compound	space group	system	theory	remark	result	experiment
rhombohedral Cu3VS3Te	R3m, rhombohedral	-	PBEsol	doubtful	low-frequency dielectric constant 9	-
monoclinic K2CuF2Br2	C2/m, monoclinic	-	PBEsol	-	E_f -1.8 eV per atom	-
AcLaTl2SeS3	Pm	-	SG4	-	average volume per atom 30 A^3/atom	-
hexagonal GaS	-	uniaxial strain ε = -2.25% along [0001]	r2SCAN+D3(BJ)	-	a-axis length 3.584 Å; cell length c 15.14 Å; crystal density 4.016 g/cm3; average nearest-neighbor distance ⟨dNN⟩ 2.325 Å; d_min(Ga–first shell) 2.325 Å; d_max from Ga to its first coordination shell 2.428 Å	unstrained GaS (2H hexagonal (beta), P63/mmc): a = 3.587, c = 15.504 Å (X-ray diffraction); unstrained GaS (hexagonal, P63/mmc): density = 3.75 g/cm³
trigonal In3GaAl2As6	P3m1, trigonal	-	MS-B86bl	doubtful: it includes the strain energy of another functional's geometry	E_f -0.3 eV per atom	-
cubic MgScIrCu	F-43m, cubic	-	HSE12s	-	calculated bandgap 0.0 eV	-
tetragonal Ti2ZrZn3	P4/mmm, tetragonal	-	AM05	doubtful: it includes the strain energy of another functional's geometry	E_f -0.2 eV per atom	-
tetragonal CaTiPt2Ge	I-4m2, tetragonal	-	LDA	-	E_f -0.9 eV per atom	-
cubic YGa3	Pm-3m, cubic	-	HSEsol	-	density of states within about 0.2 eV of the Fermi energy 0.369 states/eV per atom; mean Fermi velocity ⟨vF⟩ 7.838 10⁵ m/s	-
tetragonal Ba4Hf3O10	I4/mmm, tetragonal	under 8 GPa	r²SCAN	-	relative volume variation -4.830 %	-
rock salt MgSe	Fm-3m, cubic	uniaxial strain ε = -2% along [111]	LDA	without LO-TO splitting	ω_max(Γ) 208 1/cm	-
Na3TeF	Pm-3m	-2.4% biaxial strain in the (001) plane, other dimensions held	r²SCAN	without LO-TO splitting	ω_max(Γ) 292 1/cm	-